Q: What does r²SCAN give for rhombohedral HgNi3RbS2 (R-3m)?
A: The atomic volume is 22.2 Å^3/atom.

Q: What does rev-vdW-DF2 give for triclinic Br2Cl2GePb (P1)?
A: The atomic volume is 29.7 Å^3/atom.

Q: What does r²SCAN give for rhombohedral AlBe2La (R-3m)?
A: The atomic volume is 18.4 Å^3/atom.

Q: What does r2SCAN+rVV10 give for tetragonal Cd2GeTe4 (I-42m)?
A: The atomic volume is 34.4 Å^3/atom.

Q: What does r²SCAN give for tetragonal Ge2KNi2 (I4/mmm)?
A: The atomic volume is 20.2 Å^3/atom.

Task: estimate the r²SCAN result for trigonal GeO3Sn (P-31m).
Answer: atomic volume 20.9 Å^3/atom

Task: estimate the GGA-PBEsol result for Sr2YN2 (R-3m).
Answer: atomic volume 21.8 Å^3/atom

Task: estimate the r2SCAN+rVV10 result for orthorhombic Ag2BaTe2 (Pnma).
Answer: atomic volume 29.7 Å^3/atom

Q: What does HSE06 give for Cu2ZnGeO4 (C222)?
A: The atomic volume is 14.1 Å^3/atom.

Task: estimate the GGA-PBEsol result for monoclinic NaOH·H2O (Cc).
Answer: atomic volume 9.4 Å^3/atom

Task: estimate the r²SCAN result for trigonal Li2O2Zn (P-3m1).
Answer: atomic volume 8.6 Å^3/atom

Task: estimate the r2SCAN+rVV10 result for hexagonal Mo3S4Se2 (P-62m).
Answer: atomic volume 20.8 Å^3/atom

Q: What does r²SCAN give for triclinic Br3I3Na (P1)?
A: The atomic volume is 37.7 Å^3/atom.

Q: What does r²SCAN give for monoclinic Li3O5Re (P21)?
A: The atomic volume is 10.0 Å^3/atom.

Q: What does r²SCAN give for LaScGe (I4/mmm)?
A: The atomic volume is 26.1 Å^3/atom.

Q: What does r2SCAN+D4 give for β-antimony tetroxide?
A: The atomic volume is 12.7 Å^3/atom.
In the lab, it shows a volume of 12.66 Å³/atom (diffraction).

Q: What does r²SCAN give for tetragonal Cs3NbO4 (I-42m)?
A: The atomic volume is 26.0 Å^3/atom.

Q: What does r²SCAN give for hexagonal AlLi2Zn3 (P63/mmc)?
A: The atomic volume is 15.8 Å^3/atom.

Q: What does r²SCAN give for trigonal FGe2H3O3 (P31m)?
A: The atomic volume is 12.5 Å^3/atom.

Q: What does r2SCAN+rVV10 give for monoclinic Cl2Se2Ta (C2/m)?
A: The atomic volume is 23.2 Å^3/atom.

Task: estimate the r2SCAN+rVV10 result for monoclinic BrCd2P2Sb (C2/c).
Answer: atomic volume 26.1 Å^3/atom

Task: estimate the r²SCAN result for ZrTiO4 (Cmm2).
Answer: atomic volume 11.8 Å^3/atom

Task: estimate the r²SCAN result for AlB2-type MgB2 (P6/mmm).
Answer: atomic volume 9.6 Å^3/atom
Experiment gives it a volume of 9.68 Å³/atom (diffraction).

Q: What does r2SCAN+rVV10 give for monoclinic InLiPb3Se5 (Cm)?
A: The atomic volume is 26.2 Å^3/atom.